Within HSE, SnGe2O6 [P42/mnm] is found to have a V/N of 10.2 A^3/atom.

A (10-10)-oriented surface of hexagonal molybdenum oxide (MoO3) [P6_3] (on: anion) was studied in r²SCAN, where its E_ads(H) on an anion equals -0.74 eV.

Within r²SCAN, marcasite-type FeP2 [Pnnm] is found to have a calculated energy band gap of 0.67 eV. When it is measured, the band gap is 0.37 eV.

Within r²SCAN, hexagonal vanadium tungsten aluminum carbide (V2W2AlC3) [P6_3/mmc] is found to have an elastic shear modulus of 128 GPa and a tensile modulus of 328 GPa.

tetragonal Al4CsRu10Sb2Ti4 [I4/mmm] was studied in r²SCAN, where its density ρ equals 7.68 g cm⁻³, its energy above the lowest-energy combination of other phases equals 73 meV atom⁻¹, its cohesive energy per atom equals 5.49 eV atom⁻¹ and its DOS at the Fermi level equals 0.52 per eV per atom.

Within r²SCAN, WCoSi [Ama2] (slab: large) is found to have an adsorption energy E_ads of H at the r2SCAN level of -0.89 eV, an adsorption energy E_ads of N at the r2SCAN level of -1.81 eV and a difference in adsorption energies (H minus N) at the r²SCAN level of 0.92 eV.

Within RPA on RPBE's orbitals, for r²SCAN's lowest face, hexagonal niobium phosphide (NbP) [P-6m2] is found to have a surface energy in the random phase approximation of 2.45 J m-2.

Within r²SCAN, at 300 K with vibrations, anatase-type O2Zr is found to have a mean atomic volume at T = 300 K (r²SCAN, lattice vibrations included) of 14.43 A^3/atom. When O2Zr (P21/c) is measured, the volume is 11.73 Å³/atom (298 K, diffraction).

orthorhombic yttrium hafnium tantalum oxide (YHfTaO6) [Pna2_1] was studied in HSE06, of the electrons alone, at long wavelengths, where its real part of the refractive index equals 2.043 and its birefringence Δn equals 0.031.

trigonal manganese iron antimonide (Mn3FeSb4) [P-3m1] was studied in r²SCAN, where its density ρ equals 6.97 g cm⁻³, its energy above the lowest-energy combination of other phases equals 41 meV atom⁻¹, its cohesive energy per atom equals 3.20 eV atom⁻¹ and its DOS at the Fermi level equals 0.67 per eV per atom.

Within r²SCAN+rVV10, RbNaAl2Se4 [C2] is found to have a magnetic moment per atom of 0.00 μ_B/atom.

orthorhombic potassium titanium arsenide (K2TiAs2) [Ibam] was studied in r²SCAN+rVV10, where its calculated energy band gap equals 0.56 eV.